Simulation summary

1. Ni2In3 (P-3m1, #164), (0001) surface, 15.9 Å film: DFT (PBEsol) work function φ 4.27 eV
2. B20 nickel monosilicide (P213, #198), (001) surface, 8.9 Å film: DFT (PBE) work function φ 4.82 eV [experiment: NiSi (Pnma): work function = 4.84 eV]
3. YCd2 (P6/mmm, #191), (11-20) surface, 12.4 Å film: DFT (PBE) work function φ 3.98 eV
4. Hf2TiN3 (Immm), (001) surface, 18.7 Å film: DFT (PBEsol) work function φ 3.54 eV
5. zirconium nitride, slab model of the (10-10) surface, about 8 Å thick: r2SCAN meta-GGA work function φ 4.00 eV
6. LaNiSi (I41md, #109), (100) surface, 4.2 Å film: DFT (PBE) work function φ 2.72 eV
7. HfZr2N3 (P21/m, #11), (100) surface, 16.8 Å film: DFT (PBE) work function φ 3.76 eV
8. Ti2Te2P (R-3m, #166), free-standing 2D crystal, 3 layers: r2SCAN+D3(BJ) work function φ 5.02 eV
9. ScTaGa2As2 (F222), (110) surface, 4.4 Å film: DFT (PBEsol) work function φ 4.16 eV
10. HfVO4 (P21, #4), (100) surface, 9.6 Å film: DFT (PBEsol) work function φ 5.04 eV
11. Ga3SbS4 (I4/mmm, #139), (100) surface, 13.7 Å film: DFT (PBE) work function φ 4.30 eV
12. Au3In (I4/mmm, #139), (100) surface, 8.3 Å film: DFT (PBEsol) work function φ 4.75 eV
13. LiCrSSe (R3m), (11-20) surface, 7.2 Å film: vdW-DF-cx work function φ 4.46 eV
14. ZrTi3N4 (C2/m, #12), (010) surface, 4.6 Å film: DFT (PBE) work function φ 2.79 eV
15. Nb2Se3 (P21/m, #11), (010) surface, 6.9 Å film: DFT (PBE) work function φ 4.84 eV
16. NbAsP, (100) film, about 8 Å thick (on the ordered crystal's own axes): DFT (PBEsol) work function φ 3.82 eV
17. Al2Ru (Fm-3m, #225), (311) surface, 12.2 Å film: DFT (PBE) work function φ 4.08 eV
18. W2MoSiGe5 (C2, #5), (001) surface, 20.2 Å film: RPBE work function φ 4.21 eV
19. Hf3ZrN4 (Imm2, #44), (100) surface, 6.2 Å film: DFT (PBE) work function φ 3.28 eV
20. tungsten digermanide (I4/mmm, #139), (001) surface, 16.6 Å film: DFT (PBE) work function φ 4.50 eV
21. BaCu (P63/mmc, #194), (10-10) surface, 7.8 Å film: DFT-LDA work function φ 1.84 eV [experiment: BaCu (P63/mmc): work function = 2.5 eV]
22. Co4HfZrSi4 (C2/m), (010) surface, 5.5 Å film: WC work function φ 4.35 eV
23. ZrTiSi4 (Pmmn, #59), (010) surface, 5.4 Å film: DFT (PBEsol) work function φ 4.25 eV
24. TiNbAlC (P-6m2, #187), (11-20) surface, 4.6 Å film: DFT (PBE) work function φ 3.69 eV
25. beta-iron monoboride, (010) surface, 8.8 Å film: DFT (PBE) work function φ 4.85 eV [experiment: FeB (Pnma): work function = 3.6 eV]
26. InGaBi2 (R-3m), (11-20) surface, 6.4 Å film: WC work function φ 3.95 eV
27. AgCuSn, (001) film, about 13 Å thick, with In for the outermost Sn: DFT (PBEsol) work function φ 4.37 eV
28. GeIn2Te4, free-standing 2D crystal: DFT-LDA work function φ 5.37 eV
29. W2NbS4Se2 (Cm), sheet, 1 layer: PBE+D3(BJ) work function φ 5.56 eV
30. ZrSnSe3S, free-standing 2D crystal: RPBE work function φ 5.80 eV
31. TiSnS2Se2 (Cm, #8), free-standing 2D crystal, 3 layers: DFT (PBE) (remark: doubtful) work function φ 5.93 eV
32. NbSSe, free-standing 2D crystal: DFT (PBE) (remark: doubtful) work function φ 5.69 eV